Calculated properties

rMS-RPBEl predicts that Cd4Ag4Bi3Sb (No. 107) has a mean atomic volume of 24.0 Å^3/atom. PET-OMat-S (machine-learned potential) gives Pb4Zn4Se7Te (No. 156) a formation energy from the elements of -0.49 eV/atom. rVV10 gives C20H17N3O3 (No. 1) a cell length a of 5.458 angstrom, a lattice constant b of 8.869 angstrom, a lattice parameter c of 9.294 angstrom, a D_calc of 1.408 g/cm³, an average nearest-neighbor distance of 1.147 angstrom and a shortest H–neighbor distance in the first coordination shell of 1.064 angstrom. Experiment gives C20H17N3O3 (P1) a = 5.707, b = 8.886, c = 9.503 Å (single crystal, 293 K, single-crystal X-ray diffraction, on the paper's own axes). GFN1-xTB (tight binding) gives Cu7Cd (No. 225) a wavenumber of the lowest-lying optical phonon at the Brillouin zone centre (negative if imaginary) of 49.26 cm⁻¹. HSE06 hybrid DFT gives Cu2ZnGeTe4 (Ama2) (+1.5% uniaxial strain along [010], other dimensions held) a theoretical VBM–CBM gap of 0.30 eV. optB88-vdW gives KZnP (No. 187) a mean atomic volume of 24.4 Å^3/atom. Measurements on KZnP (P63/mmc) find a volume of 24.48 Å³/atom (diffraction). DFT (PBEsol) gives BaSr4Y4 (No. 139) (remark: without LO-TO splitting) a highest optical phonon frequency at Γ of 111 cm⁻¹. r2SCAN meta-GGA predicts that CoPtAgAl3 (No. 139) (using the CoNiAgAl3 cell parameters) has an average nearest-neighbor distance of 2.519 angstrom and a Pt-site bond length averaged over the 8 nearest neighbours of 2.514 angstrom. DFT-LDA gives LaN2 (No. 225) an average DOS within approximately ±0.2 eV of the Fermi level of 1.422 states/eV per atom and an average band velocity magnitude at EF of 2.967 10⁵ m/s. DFT-LDA gives Pd6NiBi (No. 123) ([001] axis strained uniaxially by +2%) a total magnetic moment per atom of 0.13 Bohr magnetons per atom. PET-MAD-S 1.6 (machine-learned potential) predicts that NbW2Mo4 (No. 12) ([001] axis strained uniaxially by +0.8%) has an elastic strain energy of 0.723 meV/atom and a stress along the uniaxial loading direction (positive for tension) of 1.778 GPa. r2SCAN meta-GGA predicts that In2F3 (No. 12) (biaxial ε∥ = +0.75%, (001) plane) has a mean atomic volume of 18.1 Å^3/atom.